With DFT (PBE), we obtain for lithium iron dioxide (LiFeO$_{2}$) (space group P6$_{3}$mc) (remark: not the ground state) a V/N of 9.4 Å3/atom.

With rigid-ion Morse (force field), we obtain for rutile GeO2 (space group P42/mnm) (-1.5% uniaxial strain along [001]) a V/N of 9.3 Å3/atom. In the lab, unstrained GeO2 (P42/mnm) shows a volume of 9.26 Å³/atom (diffraction).

With DFT-LDA, we obtain for C$_{3}$Ge$_{2}$Sn$_{5}$ (space group I-4m2) (at 3 gigapascals) a V/N of 19.6 Å3/atom.

With DFT (r2SCAN), we obtain for PdSe (space group P42/mmc) a V/N of 21.9 Å3/atom. Experimentally, PdSe (P42/mbc) has a volume of 19.50 Å³/atom (153 K, diffraction).

With DFT (r2SCAN), we obtain for As$_{2}$Cd$_{4}$Se (space group P-6m2) (remark: doubtful) a V/N of 29.6 Å3/atom.

With DFT (PBEsol), we obtain for NaGe5 (space group P-421m) (-2% uniaxial strain along [110]) a V/N of 20.2 Å3/atom.

Calculations on AsHg$_{4}$ (space group R-3m) with PET-OMat-S (machine-learned potential) (remark: doubtful: it relaxed to a cell whose proportions differ from the given one's by over 8%) yield a V/N of 25.8 Å3/atom.

Calculations on C$_{4}$Hf$_{6}$N$_{3}$Zr (space group R3m) with DFT (r2SCAN) yield a V/N of 12.2 Å3/atom.

With PBE+U, we obtain for F$_{16}$Mg$_{3}$MnSr$_{4}$ (space group Cm) a V/N of 14.3 Å3/atom.

Calculations on 2H-tungsten(IV) selenide with GFN1-xTB (tight binding) yield a V/N of 18.9 Å3/atom. Measurements on it find a volume of 20.15 Å³/atom (diffraction).

With DFT (PBE), we obtain for AsMo$_{6}$Sn (space group Pm-3) a V/N of 16.0 Å3/atom.

With DFT (PBE), we obtain for Mn$_{2}$SeTe (space group P-6m2) a V/N of 21.3 Å3/atom.